First-principles data

GGA-PBEsol predicts that InCuHfSe3 (Cmcm) has an isotropic shear modulus μ (Hill approximation) of 25.68 GPa, a Young's modulus (Voigt–Reuss–Hill average) of 64.02 GPa, a Voigt-Reuss-Hill Poisson ratio ν_VRH of 0.246, a longitudinal wave velocity of the polycrystalline aggregate of 3.193 km/s and a polycrystalline transverse sound velocity of 1.852 km/s.
Experimentally, HfSiO4 (I41/amd) has a Young's modulus of 297 GPa (powder, nanoindentation). GGA-PBEsol predicts that tetragonal HfSiO4 (I4_1/amd, tetragonal) has an isotropic shear modulus μ (Hill approximation) of 111.0 GPa, a Young's modulus (Voigt–Reuss–Hill average) of 287.7 GPa, an elastic stiffness constant C11 of 441.3 GPa, an elastic stiffness constant C12 of 73.32 GPa, an elastic stiffness constant C13 of 152.9 GPa and an elastic stiffness constant C33 of 491.8 GPa.
PET-OMAD-S (machine-learned potential) gives tetragonal Ca2AgAl7 (P4mm, tetragonal) an isotropic shear modulus μ (Hill approximation) of 30.96 GPa, a Young's modulus (Voigt–Reuss–Hill average) of 79.33 GPa, an elastic stiffness constant C11 of 87.49 GPa, an elastic stiffness constant C12 of 42.96 GPa, an elastic stiffness constant C13 of 41.89 GPa and an elastic stiffness constant C33 of 120.8 GPa.
PET-MAD-S 1.6 (machine-learned potential) predicts that trigonal ordered Mg0.25Zn0.75Se0.75Te0.25 (P3m1, trigonal) has an isotropic shear modulus μ (Hill approximation) of 23.71 GPa, a Young's modulus (Voigt–Reuss–Hill average) of 61.88 GPa, an elastic stiffness constant C11 of 85.99 GPa, an elastic stiffness constant C12 of 38.22 GPa, an elastic stiffness constant C13 of 31.39 GPa and an elastic stiffness constant C33 of 101.6 GPa.
MACE-MPA-0 (machine-learned potential) predicts that tetragonal CaZnPN (P4/nmm, tetragonal) has an isotropic shear modulus μ (Hill approximation) of 29.42 GPa, a Young's modulus (Voigt–Reuss–Hill average) of 78.39 GPa, an elastic stiffness constant C11 of 121.8 GPa, an elastic stiffness constant C12 of 34.06 GPa, an elastic stiffness constant C13 of 61.15 GPa and an elastic stiffness constant C33 of 163.7 GPa.
PET-MAD-S 1.6+D3(BJ) (machine-learned potential) gives hexagonal TeAsCl (P6_3mc, hexagonal) an isotropic shear modulus μ (Hill approximation) of 18.71 GPa, a Young's modulus (Voigt–Reuss–Hill average) of 46.23 GPa, an elastic stiffness constant C11 of 65.81 GPa, an elastic stiffness constant C12 of 23.00 GPa, an elastic stiffness constant C13 of 15.19 GPa and an elastic stiffness constant C33 of 36.96 GPa.
r²SCAN gives Bi2InTeSe3Cl (Cm) an isotropic shear modulus μ (Hill approximation) of 15.16 GPa, a Young's modulus (Voigt–Reuss–Hill average) of 38.61 GPa, a highest phonon frequency at q = 0 for the cell used in the calculation of 197.5 1/cm, a Voigt-Reuss-Hill Poisson ratio ν_VRH of 0.273, a longitudinal wave velocity of the polycrystalline aggregate of 2.708 km/s and a polycrystalline transverse sound velocity of 1.514 km/s.
PET-OMAD-S (machine-learned potential) predicts that monoclinic ordered Sn0.5Si0.5O2 (P2/c, monoclinic) has an isotropic shear modulus μ (Hill approximation) of 119.2 GPa, a Young's modulus (Voigt–Reuss–Hill average) of 305.3 GPa, a Voigt-Reuss-Hill Poisson ratio ν_VRH of 0.280, a longitudinal wave velocity of the polycrystalline aggregate of 8.052 km/s, a polycrystalline transverse sound velocity of 4.451 km/s and a θD from elastic constants of 692.5 K.
GGA-PBEsol predicts that cubic SrLaAgGe (F-43m, cubic) has an isotropic shear modulus μ (Hill approximation) of 26.46 GPa, a Young's modulus (Voigt–Reuss–Hill average) of 67.98 GPa, an elastic stiffness constant C11 of 84.35 GPa, an elastic stiffness constant C12 of 36.74 GPa, an elastic stiffness constant C44 of 28.39 GPa and a Voigt-Reuss-Hill Poisson ratio ν_VRH of 0.285.
PET-MAD-S 1.6 (machine-learned potential) predicts that MgCd2Zn2S5 (R3m) has an isotropic shear modulus μ (Hill approximation) of 21.64 GPa, a Young's modulus (Voigt–Reuss–Hill average) of 58.33 GPa, an elastic stiffness constant C11 of 92.28 GPa, an elastic stiffness constant C12 of 50.35 GPa, an elastic stiffness constant C13 of 43.25 GPa and an elastic stiffness constant C33 of 118.2 GPa.
PET-MAD-S 1.6 (machine-learned potential) gives monoclinic Cd2MgSeTe2 (Cm, monoclinic) an isotropic shear modulus μ (Hill approximation) of 13.60 GPa, a Young's modulus (Voigt–Reuss–Hill average) of 36.65 GPa, a Voigt-Reuss-Hill Poisson ratio ν_VRH of 0.348, a longitudinal wave velocity of the polycrystalline aggregate of 3.418 km/s, a polycrystalline transverse sound velocity of 1.651 km/s and a θD from elastic constants of 173.4 K.
GGA-PBEsol predicts that monoclinic ordered Bi2AsSe0.5S1.5 (Cm, monoclinic) has an isotropic shear modulus μ (Hill approximation) of 21.79 GPa, a Young's modulus (Voigt–Reuss–Hill average) of 55.31 GPa, a highest phonon frequency at q = 0 for the cell used in the calculation of 265.5 1/cm, a mixing enthalpy with respect to C2/m Bi2AsS2 and C2/m Bi2AsSe2 of 3.386 meV atom⁻¹, a Voigt-Reuss-Hill Poisson ratio ν_VRH of 0.269 and a longitudinal wave velocity of the polycrystalline aggregate of 3.010 km/s.
GGA-PBEsol predicts that tetragonal BaCa3Pd (I4mm, tetragonal) has an isotropic shear modulus μ (Hill approximation) of 11.00 GPa, a Young's modulus (Voigt–Reuss–Hill average) of 27.72 GPa, an elastic stiffness constant C11 of 43.86 GPa, an elastic stiffness constant C12 of 13.63 GPa, an elastic stiffness constant C13 of 9.92 GPa and an elastic stiffness constant C33 of 25.69 GPa.
GGA-PBEsol gives HfPb2GeO8 (Pmmm) an isotropic shear modulus μ (Hill approximation) of 68.54 GPa, a Young's modulus (Voigt–Reuss–Hill average) of 181.3 GPa, a Voigt-Reuss-Hill Poisson ratio ν_VRH of 0.323, a longitudinal wave velocity of the polycrystalline aggregate of 5.479 km/s, a polycrystalline transverse sound velocity of 2.803 km/s and a θD from elastic constants of 401.9 K.
PET-OMat-S (machine-learned potential) gives LiGaSn (Fmmm) an isotropic shear modulus μ (Hill approximation) of 17.88 GPa, a Young's modulus (Voigt–Reuss–Hill average) of 45.74 GPa, a Voigt-Reuss-Hill Poisson ratio ν_VRH of 0.279, a longitudinal wave velocity of the polycrystalline aggregate of 3.480 km/s, a polycrystalline transverse sound velocity of 1.927 km/s and a θD from elastic constants of 226.5 K.
GGA-PBEsol gives trigonal Si5Sn (P3m1, trigonal) an isotropic shear modulus μ (Hill approximation) of 44.49 GPa, a Young's modulus (Voigt–Reuss–Hill average) of 112.3 GPa, an elastic stiffness constant C11 of 138.2 GPa, an elastic stiffness constant C12 of 53.14 GPa, an elastic stiffness constant C13 of 40.69 GPa and an elastic stiffness constant C33 of 164.8 GPa.
GGA-PBEsol predicts that monoclinic Na2SiN2 (C2/m, monoclinic) (remark: doubtful: it relaxed to a cell whose proportions differ from the given one's by over 8%) has an isotropic shear modulus μ (Hill approximation) of 12.49 GPa, a Young's modulus (Voigt–Reuss–Hill average) of 34.13 GPa and a Voigt-Reuss-Hill Poisson ratio ν_VRH of 0.366.
PET-OMat-S (machine-learned potential) predicts that rhombohedral MgAlPSe (R3m, rhombohedral) has an isotropic shear modulus μ (Hill approximation) of 29.07 GPa, a Young's modulus (Voigt–Reuss–Hill average) of 75.13 GPa, an elastic stiffness constant C11 of 106.5 GPa, an elastic stiffness constant C12 of 38.89 GPa, an elastic stiffness constant C13 of 33.21 GPa and an elastic stiffness constant C33 of 119.3 GPa.
MACE-MPA-0 (machine-learned potential) gives rhombohedral HgAsP (R3m, rhombohedral) (remark: doubtful: it relaxed to a cell whose proportions differ from the given one's by over 8%) an isotropic shear modulus μ (Hill approximation) of 10.52 GPa, a Young's modulus (Voigt–Reuss–Hill average) of 27.55 GPa and a Voigt-Reuss-Hill Poisson ratio ν_VRH of 0.309.
MACE-MPA-0 (machine-learned potential) predicts that monoclinic Sr2RuCdO6 (C2/m, monoclinic) has an isotropic shear modulus μ (Hill approximation) of 32.45 GPa, a Young's modulus (Voigt–Reuss–Hill average) of 88.87 GPa, a Voigt-Reuss-Hill Poisson ratio ν_VRH of 0.369, a longitudinal wave velocity of the polycrystalline aggregate of 5.222 km/s, a polycrystalline transverse sound velocity of 2.378 km/s and a θD from elastic constants of 330.9 K.
PET-OMAD-S (machine-learned potential) predicts that MoRhCu4 (F-43m) has an isotropic shear modulus μ (Hill approximation) of 81.34 GPa, a Young's modulus (Voigt–Reuss–Hill average) of 216.1 GPa, an elastic stiffness constant C11 of 326.6 GPa, an elastic stiffness constant C12 of 151.5 GPa, an elastic stiffness constant C44 of 77.44 GPa and a Voigt-Reuss-Hill Poisson ratio ν_VRH of 0.328.
GGA-PBEsol predicts that rhombohedral RbRhS2 (R-3m, rhombohedral) has an isotropic shear modulus μ (Hill approximation) of 39.29 GPa, a Young's modulus (Voigt–Reuss–Hill average) of 99.83 GPa, an elastic stiffness constant C11 of 154.3 GPa, an elastic stiffness constant C12 of 47.41 GPa and an elastic stiffness constant C13 of 43.67 GPa.
PET-OMAD-S (machine-learned potential) gives monoclinic CaMgSc4In6 (C2/m, monoclinic) an isotropic shear modulus μ (Hill approximation) of 32.30 GPa, a Young's modulus (Voigt–Reuss–Hill average) of 81.60 GPa, a highest phonon frequency at q = 0 for the cell used in the calculation of 243.1 1/cm, a mixing enthalpy with respect to Cmmm MgSc2In3 and Cmmm CaSc2In3 of 13.70 meV atom⁻¹, a Voigt-Reuss-Hill Poisson ratio ν_VRH of 0.263 and a longitudinal wave velocity of the polycrystalline aggregate of 4.195 km/s.
PET-OMat-S (machine-learned potential) predicts that monoclinic Y3ScCu4Si4 (C2/m, monoclinic) has an isotropic shear modulus μ (Hill approximation) of 61.46 GPa, a Young's modulus (Voigt–Reuss–Hill average) of 151.3 GPa, a highest phonon frequency at q = 0 for the cell used in the calculation of 342.4 1/cm, a Voigt-Reuss-Hill Poisson ratio ν_VRH of 0.231, a longitudinal wave velocity of the polycrystalline aggregate of 5.792 km/s and a polycrystalline transverse sound velocity of 3.426 km/s.
SevenNet-0 (machine-learned potential) gives orthorhombic CoCu3Al2 (Cmmm, orthorhombic) an isotropic shear modulus μ (Hill approximation) of 33.81 GPa, a Young's modulus (Voigt–Reuss–Hill average) of 93.74 GPa, a Voigt-Reuss-Hill Poisson ratio ν_VRH of 0.386, a longitudinal wave velocity of the polycrystalline aggregate of 5.190 km/s, a polycrystalline transverse sound velocity of 2.235 km/s and a θD from elastic constants of 324.7 K.
MACE-MPA-0 (machine-learned potential) gives Zn2Sb2O7 (C2/m) an isotropic shear modulus μ (Hill approximation) of 26.98 GPa, a Young's modulus (Voigt–Reuss–Hill average) of 72.29 GPa, a highest phonon frequency at q = 0 for the cell used in the calculation of 857.7 1/cm, a Voigt-Reuss-Hill Poisson ratio ν_VRH of 0.340, a longitudinal wave velocity of the polycrystalline aggregate of 4.769 km/s and a polycrystalline transverse sound velocity of 2.349 km/s.
GGA-PBEsol predicts that trigonal Al2NP (P3m1, trigonal) has an isotropic shear modulus μ (Hill approximation) of 54.99 GPa, a Young's modulus (Voigt–Reuss–Hill average) of 142.6 GPa, an elastic stiffness constant C11 of 188.1 GPa, an elastic stiffness constant C12 of 71.95 GPa, an elastic stiffness constant C13 of 75.02 GPa and an elastic stiffness constant C33 of 237.3 GPa.
GGA-PBEsol predicts that monoclinic Rb2Ra2O3 (C2/m, monoclinic) has an isotropic shear modulus μ (Hill approximation) of 13.41 GPa, a Young's modulus (Voigt–Reuss–Hill average) of 34.51 GPa, a Voigt-Reuss-Hill Poisson ratio ν_VRH of 0.287, a longitudinal wave velocity of the polycrystalline aggregate of 2.725 km/s, a polycrystalline transverse sound velocity of 1.490 km/s and a θD from elastic constants of 166.2 K.
PET-MAD-S 1.6+D3(BJ) (machine-learned potential) gives monoclinic ordered Cs0.5Rb0.25K0.25Cl (P2/m, monoclinic) an isotropic shear modulus μ (Hill approximation) of 8.55 GPa, a Young's modulus (Voigt–Reuss–Hill average) of 21.90 GPa, a highest phonon frequency at q = 0 for the cell used in the calculation of 151.2 1/cm, a Voigt-Reuss-Hill Poisson ratio ν_VRH of 0.281, a longitudinal wave velocity of the polycrystalline aggregate of 3.070 km/s and a polycrystalline transverse sound velocity of 1.693 km/s.
MACE-MPA-0 (machine-learned potential) gives monoclinic ordered Pt4Sn0.5Ge0.5 (C2/m, monoclinic) an isotropic shear modulus μ (Hill approximation) of 49.00 GPa, a Young's modulus (Voigt–Reuss–Hill average) of 135.3 GPa, a Voigt-Reuss-Hill Poisson ratio ν_VRH of 0.381, a longitudinal wave velocity of the polycrystalline aggregate of 3.899 km/s, a polycrystalline transverse sound velocity of 1.712 km/s and a θD from elastic constants of 222.1 K.
PET-OMAD-S (machine-learned potential) predicts that monoclinic Cs2Al2Sb2S (C2/m, monoclinic) has an isotropic shear modulus μ (Hill approximation) of 14.16 GPa, a Young's modulus (Voigt–Reuss–Hill average) of 34.96 GPa, a Voigt-Reuss-Hill Poisson ratio ν_VRH of 0.235, a longitudinal wave velocity of the polycrystalline aggregate of 3.081 km/s, a polycrystalline transverse sound velocity of 1.814 km/s and a θD from elastic constants of 186.9 K.
GGA-PBEsol predicts that Zn6S3Se2Te (P-4m2) has an isotropic shear modulus μ (Hill approximation) of 30.13 GPa, a Young's modulus (Voigt–Reuss–Hill average) of 78.76 GPa, an elastic stiffness constant C11 of 118.0 GPa, an elastic stiffness constant C12 of 32.07 GPa and an elastic stiffness constant C13 of 55.10 GPa.